Calculations on the (11-20) surface of Ga5N2As2Sb [R3m] (5.6 Å film) with HSE yield an electron affinity of 4.2 eV.

With HSE, we obtain for TaNbNi₂Al₄(010) surface [Cm] (slab thickness = 7.5 Å) (remark: doubtful: it includes the strain energy of another functional's geometry) a surface energy of 1.9 J/m².

With rVV10, we obtain for SbVS₄ [C2/m] a density of states within about 0.2 eV of the Fermi level of 0.483 states/eV per atom, a spin polarisation near the Fermi level of 42.06 % and a largest spin moment on one atom of 0.368 μB.

With HSE, we obtain for the (001) surface of YFeF6 [Fm-3m] (8.2 Å film) (remark: doubtful: it includes the strain energy of another functional's geometry) a surface energy of 0.6 J/m².

Calculations on Cr3Si-type triniobium aluminide with r²SCAN yield a formation energy of -0.2 eV per atom. As measured, it has a formation enthalpy of -77 kJ/mol, or -0.2 eV/atom (powder, 298 K, Knudsen effusion vapour pressure).

Calculations on a neutral hafnium antisite on the tantalum site (Hf_{Ta}) (site 2 of 3) in HfTa₅C₆ [P4/mmm] (48-site supercell) with BEEF-vdW yield a density of states within about 0.4 eV of the Fermi level of 0.295 states/eV per atom.

With OFR2, we obtain for a neutral N interstitial in Cu6Zn5Ge [P2/m] (24-atom cell) a density of states within about 0.4 eV of the Fermi level of 0.252 states/eV per atom.

Calculations on aragonite calcium carbonate(001) surface [Pnma] (slab thickness = 7.9 Å) with r²SCAN+D3(BJ) yield a surface energy of 0.9 J/m². Experimentally, CaCO3 (R-3c) has a surface energy of 0.23 J/m² (single crystal, solid-vapour).